Simulation summary

DFT (PBEsol) run on BeGeAs2 [I-42d] finished: volume per atom = 19.6 A^3/atom
DFT (PBEsol) run on TiIrSi [Pnma] finished: volume per atom = 14.3 A^3/atom
r²SCAN+rVV10 run on W₂Mo₃S₅Se₅ [Cm] finished: volume per atom = 19.4 A^3/atom
PBEsol+U run on geikielite (MgTiO₃) [R3̄] finished: volume per atom = 10.4 A^3/atom [experiment: volume 10.26 Å³/atom (diffraction)]
Stillinger-Weber (force field) run on HgZn₄S₄Te [Cm] finished: volume per atom = 22.4 A^3/atom
r2SCAN meta-GGA run on MgPb₂Sn₂S₅ [R3m] finished: volume per atom = 24.1 A^3/atom
SevenNet-l3i5 (machine-learned potential) run on Ni₈Zr₇Ti [I4/mmm] finished: volume per atom = 16.3 A^3/atom
PET-OMAD-S (machine-learned potential) run on BaCaGe [Pnma] finished: volume per atom = 32.0 A^3/atom
DFT (PBEsol) run on BeHg₄Te₅ [I4̄] finished: volume per atom = 31.5 A^3/atom
DFT-LDA run on HgAlGaSe₂ [C2/m] finished: volume per atom = 25.2 A^3/atom
SevenNet-0 (machine-learned potential) run on BaCa₃Pt₆Cu₂ [R3m] finished: volume per atom = 19.3 A^3/atom
r2SCAN meta-GGA run on Sc₂Ti₆AsP₃ [Amm2] finished: volume per atom = 16.0 A^3/atom
PET-OMat-S (machine-learned potential) run on NiCu₂Sn₄ [R3̄m] finished: volume per atom = 19.9 A^3/atom
r²SCAN+rVV10 run on MgSc₂Sn₂ [P4/mbm] finished: volume per atom = 23.1 A^3/atom
HSE06 hybrid DFT run on Sr₂SnO₄ [Cmce] finished: volume per atom = 14.8 A^3/atom
rVV10 run on VMoNbS₆ [Cm] finished: volume per atom = 18.6 A^3/atom
N12 run on CaRuO3 [P6322] finished: volume per atom = 13.1 A^3/atom [experiment: CaRuO3 (Pnma): volume 11.29 Å³/atom (diffraction)]
DFT (PBEsol) run on MnFeCoSi [F4̄3m] finished: volume per atom = 10.6 A^3/atom
DFT (PBEsol) run on SrCO₃ [Ama2] finished: volume per atom = 14.0 A^3/atom [experiment: SrCO3 (Pnma): volume 12.76 Å³/atom (diffraction)]
HSE06 hybrid DFT run on AsTe [Fm3̄m] finished: volume per atom = 25.2 A^3/atom
DFT (PBEsol) run on PbSn₂HgSe₄ [P2/m] finished: volume per atom = 25.9 A^3/atom
MACE-MPA-0 (machine-learned potential) run on NaH₃Si₂O₆ [Fdd2] finished: volume per atom = 11.3 A^3/atom [experiment: volume 10.89 Å³/atom (diffraction)]
r2SCAN meta-GGA run on antifluorite Mg₂C finished: volume per atom = 13.3 A^3/atom
r2SCAN meta-GGA run on Cu3BiS4 [Pmn21] finished: volume per atom = 20.2 A^3/atom
r2SCAN meta-GGA run on HfTi2SiO8 [Imm2] finished: volume per atom = 10.3 A^3/atom
HSE06 hybrid DFT run on Fr₂Se [Fm3̄m] finished: volume per atom = 53.0 A^3/atom
PET-OMat-S (machine-learned potential) run on Be₄SbAsN₆ [Cm] finished: volume per atom = 9.3 A^3/atom
SCAN+rVV10 run on MnIr3 [P63/mmc] (remark: not the ground state) finished: volume per atom = 13.1 A^3/atom
HSE06 hybrid DFT run on K₃LaF₆ [C2/m] finished: volume per atom = 21.0 A^3/atom
Stillinger-Weber (force field) run on Cd5SSe4 [I-4] finished: volume per atom = 27.1 A^3/atom
HISS run on IrNiCuAg4 [Cm] finished: volume per atom = 15.1 A^3/atom
r²SCAN+SOC run on MoAl [P4/nmm] finished: volume per atom = 15.2 A^3/atom